[linear response in r2SCAN] Pd2BeB (Amm2): electron-phonon coupling λ in r2SCAN = 0.48
[r²SCAN] hexagonal BiTa7O19 (P-6c2): volume = 12 Å³/atom; vs measured: volume 12.43 Å³/atom (diffraction)
[r²SCAN] calcite-type gallium orthoborate (R-3c), temperature: 300, grain: 20: lattice thermal conductivity along c at 300 K by the Boltzmann equation in r2SCAN = 17.52 W/(m K)
[r²SCAN] monoclinic TiGe7O16 (P2): density = 6.06 g/cm³, energy above competing phases = 40 meV/atom, cohesive energy = 5.19 eV/atom
[HSE] tetragonal zinc titanium nitride (I-42d): computed least direct gap = 3.76 eV, density = 4.89 g/cm³, energy above competing phases = 16 meV/atom
[r²SCAN] NbMoSi4 (P4/mmm), (101) surface: work function = 4.9 eV
[GGA-PBEsol] Ti7Pd9Sb9 (C2): density = 7.72 g/cm³, states at Fermi level = 0.46 per eV per atom
[r²SCAN] tetragonal Sc4GeS3 (P4/mmm): density = 3.89 g/cm³, energy above competing phases = 37 meV/atom, states at Fermi level = 0.39 per eV per atom
[HSE] Hg2Al2Sb2TeSe (Cmm2): computed band gap = 0.4 eV
[r²SCAN] Th4CSe3 (R-3m), (01-15) surface: work function = 2.9 eV
[r²SCAN] 6R-CaGe2 (R-3m): density = 4.39 g/cm³, energy above competing phases = -43 meV/atom, cohesive energy = 3.84 eV/atom, states at Fermi level = 0.11 per eV per atom
[r²SCAN] orthorhombic SrFe2OS2 (Pmmn): bulk modulus = 60 GPa
[r2SCAN+rVV10] cubic zirconium selenite (Pa-3), (100) surface plane: ionization energy = 7.3 eV
[r2SCAN, for the best-conducting or the mean polarisation] tetragonal HfNb14O33 (P-4m2): energy of the lowest plasmon for the best-conducting or the mean polarisation = 1.87 eV
[r2SCAN+rVV10] BaMn2OTe2 (Imm2): energy of formation = -1.5 eV/atom
[Boltzmann equation in PET-MAD, on a structure that the potential relaxed and DFT didn't] triclinic K4NaLiP18 (P1), temperature: 300: share of the lattice thermal conductivity that is tunnelling between modes at 300 K by the Boltzmann equation in a learned potential = 57.52 %, share of the heat-carrying phonons' scattering that is by four-phonon collisions at 300 K by the Boltzmann equation in a learned potential = 20.5 %, free path beyond which half of the heat is carried at 300 K by the Boltzmann equation in a learned potential = 5.7 nm, lattice thermal conductivity along a at 300 K by the Boltzmann equation in a learned potential = 0.28 W/(m K), lattice thermal conductivity along b at 300 K by the Boltzmann equation in a learned potential = 0.27 W/(m K), lattice thermal conductivity along c at 300 K by the Boltzmann equation in a learned potential = 0.27 W/(m K)
[r²SCAN] inverse spinel magnesium cobaltite (Imma): density = 5.06 g/cm³, energy above competing phases = 98 meV/atom, cohesive energy = 4.96 eV/atom
[r2SCAN+rVV10] Ca3PbSe4 (I4/mmm), (001) surface: surface energy = 0.5 J/m2
[r2SCAN+rVV10] rhombohedral Rb2Ge2O3 (R-3m): density = 4.31 g/cm³, energy above competing phases = 73 meV/atom, cohesive energy = 4.22 eV/atom
[Eliashberg theory (on r2SCAN's linear response, with PBEsol's spin-orbit correction)] W3Mo (Pm-3n), spin-orbit: if heavy: superconducting temperature by isotropic Eliashberg theory = 0.0 K, superconducting temperature by anisotropic Eliashberg theory in r2SCAN, with any correction for spin-orbit coupling = 0.0 K, electron-phonon coupling λ = 0.26, logarithmic mean energy of the phonons that couple in r2SCAN, with any correction for spin-orbit coupling = 18.5 meV, Sommerfeld coefficient γ in r2SCAN, with any correction for spin-orbit coupling = 3.73 mJ/(mol K²), product of λ and the phonons' mean square energy in r2SCAN, with any correction for spin-orbit coupling = 110 meV²
[GGA-PBEsol] tetragonal Mg3Ta5Au4 (P4/mmm): density = 13.93 g/cm³, energy above competing phases = 41 meV/atom, states at Fermi level = 0.64 per eV per atom
[anisotropic Eliashberg theory in r2SCAN] rock-salt titanium(IV) carbide (Fm-3m): superconducting temperature by anisotropic Eliashberg theory in r2SCAN = 0.0 K; vs measured: superconducting temperature 1.15 K
[r²SCAN] trigonal FeNiPt (P3112): largest atomic moment = 3.25 μB, magnetisation = 1.26 T, size of the spin polarisation at Fermi level = 57 %, lead of parallel spins over the best other order = 54 meV per magnetic atom
[r²SCAN] tetragonal HfTa2TeO10 (I-4m2), (100) surface plane: surface energy = 1.3 J/m2